Task: estimate the r2SCAN meta-GGA result for LaNiIr4 (space group Ima2, orthorhombic).
Answer: net magnetic moment μ 0.00 μB/atom

In experiments on UPS (P4/nmm), the saturation moment per atom is 0.3467 μB (5 K, spontaneous moment from easy-axis magnetisation).
Task: estimate the r2SCAN meta-GGA result for UPS (space group P4/nmm, tetragonal) (remark: the magnetic order is undecided).
Answer: net magnetic moment μ 0.85 μB/atom

Task: estimate the r2SCAN+rVV10 result for SrGeP2 (space group Pna2_1, orthorhombic).
Answer: net magnetic moment μ 0.00 μB/atom

Task: estimate the r2SCAN meta-GGA result for HfVF6 (space group Fm-3m).
Answer: net magnetic moment μ 0.00 μB/atom

Task: estimate the r2SCAN meta-GGA result for Na2MnO2 (space group Immm).
Answer: net magnetic moment μ 0.00 μB/atom

Q: What does DFT (PBE) give for Pd3Ga2 (space group Pnma, orthorhombic)?
A: The net magnetic moment μ is 0.00 μB/atom.

Task: estimate the r2SCAN meta-GGA result for LiNbN2 (space group Pnma, orthorhombic).
Answer: net magnetic moment μ 0.00 μB/atom

Task: estimate the DFT (PBE) result for Na2B2S5 (space group C2/c, monoclinic).
Answer: net magnetic moment μ 0.00 μB/atom